First-principles data

Q: What does r²SCAN give for BaTiGe [P4/nmm]?
A: The lattice parameter a is 4.303 Å, the unit-cell parameter c is 10.57 Å, the mass density is 4.373 g/cm^3, the average nearest-neighbor distance ⟨d_NN⟩ is 2.897 Å, the distance from titanium to the closest atom in its first coordination shell is 2.616 Å and the d_max from Ti to its first coordination shell is 2.616 Å.

Q: What does LDA give for ordered ZnTe0.25S0.25Se0.5 [P3m1]?
A: The harmonic mean of the directional hole effective masses is 0.260 mₑ.

Task: estimate the PBEsol result for KLaZr2O6 [Pmm2].
Answer: d_max from K to its first coordination shell 3.552 Å

Q: What does PET-OMAD-S (machine-learned potential) give for CsYCdSe3 [Cmcm] (+2% isotropic strain within the (010) plane)?
A: The atomic volume is 31.3 Å3/atom.
When unstrained CsYCdSe3 (Cmcm) is measured, the volume is 30.91 Å³/atom (153 K, diffraction).

Task: estimate the MACE-MPA-0 (machine-learned potential) result for CdZnS2 [P-4m2] (-4.5% uniaxial strain along [100], other dimensions held).
Answer: strain energy per atom 15.20 meV per atom and uniaxial tensile stress (negative in compression) -4.862 GPa

Q: What does PBE give for ordered CdS0.5Se0.5 [P-4m2] (remark: without LO-TO splitting)?
A: The top zone-centre optical mode is 236 cm⁻¹.

Task: estimate the PET-OMat-S (machine-learned potential) result for AlInN2 [P4/mmm].
Answer: E_form -0.23 eV per atom

Q: What does PBE give for YCo4Ni [P-6m2] (shear strain of +2.25% between the [11-20] and [0001] directions)?
A: The net magnetization is 0.98 Bohr magnetons per atom.

Task: estimate the BLYP result for Fe2CoPd [R3m] (remark: doubtful: it includes the strain energy of another functional's geometry).
Answer: E_form 0.07 eV per atom

Q: What does HSE06@PBE give for ordered Rb0.5K0.5Au3S2 [Cm]?
A: The calculated band gap is 2.10 eV.

Task: estimate the PBEsol result for half-Heusler MnCoSb [F-43m].
Answer: atomic volume 16.2 Å3/atom

Task: estimate the TPSS result for ordered Rb0.5K0.5H [P4/mmm].
Answer: harmonic mean of the directional hole effective masses 1.045 mₑ

Q: What does rVV10 give for PdSe2 [Pa-3] (+3% isotropic strain within the (001) plane)?
A: The calculated band gap is 0.00 eV.
In the lab, unstrained PdSe2 (Pbca) shows a band gap of 0.4 eV (powder, resistivity).

Q: What does PBE give for tetragonal PbTiO3 [P4mm] (remark: doubtful: it relaxed to a cell whose proportions differ from the given one's by over 8%; without LO-TO splitting)?
A: The top zone-centre optical mode is 759 cm⁻¹.
When it is measured, the highest zone-centre phonon is 794 cm⁻¹ (tetragonal, single crystal, A1(LO3) mode, Raman).

Q: What does PBEsol give for Sn2NbTiO6 [I4mm]?
A: The lattice parameter a is 5.591 Å, the unit-cell parameter c is 8.258 Å, the mass density is 6.100 g/cm^3, the average nearest-neighbor distance ⟨d_NN⟩ is 2.004 Å, the distance from oxygen to the closest atom in its first coordination shell is 1.788 Å and the d_max from O to its first coordination shell is 2.027 Å.

Task: estimate the PBE result for Sr2GaTaO6 [I4/m] (-1% isotropic strain within the (001) plane).
Answer: minimum optical phonon frequency ω_min at the Γ point (imaginary modes negative) 44.71 cm⁻¹, mean high-frequency relative permittivity 4.519, zero-frequency electronic refractive index (directional average) 2.126 and birefringence (n_e − n_o) 0.018

Task: estimate the PBEsol+D3(BJ) result for Ga2AlN3 [P63mc].
Answer: harmonic mean of the directional hole effective masses 0.597 mₑ

Q: What does PBEsol give for La3Au [P63/mmc]?
A: The electronic density of states near the Fermi level (within about 0.2 eV) is 1.246 states/eV per atom.

Q: What does optB88-vdW give for MoSTe [R3m]?
A: The minimum optical phonon frequency ω_min at the Γ point (imaginary modes negative) is 153.9 cm⁻¹.

Task: estimate the HSE06 result for a nanosheet of BiSbS3.
Answer: calculated band gap 1.35 eV

Task: estimate the GLLB-SC result for ordered Sn0.25Ge0.75Se0.5S0.5 [Pm] (+1.5% isotropic strain within the (001) plane).
Answer: harmonic mean of the directional hole effective masses 0.551 mₑ

Task: estimate the PBEsol result for Ta2O5 [Cmmm] (-0.5% isotropic strain within the (010) plane).
Answer: atomic volume 13.7 Å3/atom
Experiment gives unstrained Ta2O5 (Pmmm) a volume of 12.73 Å³/atom (diffraction).

Task: estimate the SevenNet-l3i5 (machine-learned potential) result for PbSnO2S [P4/mmm] (remark: without LO-TO splitting).
Answer: top zone-centre optical mode 572 cm⁻¹

Q: What does PBE+rVV10L give for FeSeS [Pmn21] (+2.4% biaxial strain in the (100) plane)?
A: The atomic volume is 15.5 Å3/atom.

Task: estimate the GFN1-xTB (tight binding) result for Si4CGe3 [Pm] (+3.6% uniaxial strain along [001]).
Answer: strain energy per atom 11.95 meV per atom and uniaxial tensile stress (negative in compression) 5.188 GPa

Task: estimate the LDA result for TaVO5 [Pm].
Answer: distance from oxygen to the closest atom in its first coordination shell 1.676 Å and d_max from O to its first coordination shell 2.090 Å

Q: What does PBEsol give for ordered KCd0.5Zn0.5Sb [P-6m2] (remark: doubtful)?
A: The elastic modulus C13 is 7.58 GPa, the elastic modulus C33 is 23.81 GPa and the elastic modulus C44 is 10.84 GPa.

Q: What does PBE give for Ge2N2O [Imm2] (+3% uniaxial strain along [010])?
A: The lattice parameter a is 3.106 Å, the cell length b is 9.608 Å, the unit-cell parameter c is 4.867 Å, the mass density is 4.329 g/cm^3, the average nearest-neighbor distance ⟨d_NN⟩ is 1.814 Å and the distance from germanium to the closest atom in its first coordination shell is 1.791 Å.

Task: estimate the optB88-vdW result for PtNiGe2 [P21/m] (+0.75% biaxial strain in the (001) plane).
Answer: atomic volume 15.8 Å3/atom

Task: estimate the LDA result for Na3AgO [Pm-3m] (-2.4% (001) biaxial strain, out-of-plane dimension fixed).
Answer: minimum optical phonon frequency ω_min at the Γ point (imaginary modes negative) 94.93 cm⁻¹

Q: What does PBEsol give for Fe4N [R-3m]?
A: The net magnetization is 1.30 Bohr magnetons per atom.
In experiments on Fe4N (Pm-3m), the saturation moment per atom is 1.8 μB.

Task: estimate the PET-OMat-S (machine-learned potential) result for ordered NiSi0.25Ge0.75 [P21/m] (+0.8% isotropic strain within the (010) plane).
Answer: strain energy per atom 0.453 meV per atom and half-trace of the in-plane stress tensor (compression negative) 0.673 GPa